Simulation summary

r²SCAN gives In5Ga2PSb6 (space group R3m) (+2% biaxial strain in the (0001) plane) a cell volume per atom of 33 Å³ per atom.
PBEsol predicts that rhombohedral Pt2Cu3 (space group R-3m) has a cell volume per atom of 13 Å³ per atom.
MACE-MPA-0 (machine-learned potential) gives BaMn2As2 (space group I4/mmm) a cell volume per atom of 20 Å³ per atom.
PBEsol gives tetragonal WRh2Al3 (space group P4/mmm) a cell volume per atom of 14 Å³ per atom.
PET-OMAD-S (machine-learned potential) gives monoclinic CuAsSe4 (space group C2/m) a cell volume per atom of 20 Å³ per atom.
r2SCAN+D3(BJ) predicts that triclinic C12H12Br4CuN2 (space group P-1) has a cell volume per atom of 12 Å³ per atom. Experimentally, C12H12Br4CuN2 (P-1) has a volume of 12.62 Å³/atom (120 K, diffraction).
r²SCAN predicts that rhombohedral YSiO (space group R-3m) has a cell volume per atom of 17 Å³ per atom.
r²SCAN gives trigonal InSiO3 (space group P-31m) a cell volume per atom of 14 Å³ per atom.
PET-OMat-S (machine-learned potential) gives L12 Ni3Al (under uniaxial strain of +0.8% in the [111] direction) a cell volume per atom of 11 Å³ per atom.
PBEsol gives rhombohedral Cd4Hg3S6Se (space group R3m) a cell volume per atom of 26 Å³ per atom.
r²SCAN predicts that trigonal SnGe2STe2 (space group P-3m1) (under 3 GPa) has a cell volume per atom of 25 Å³ per atom.
PBEsol predicts that LaPb2TaO6 (space group I4/m) (at 6 GPa) has a cell volume per atom of 15 Å³ per atom.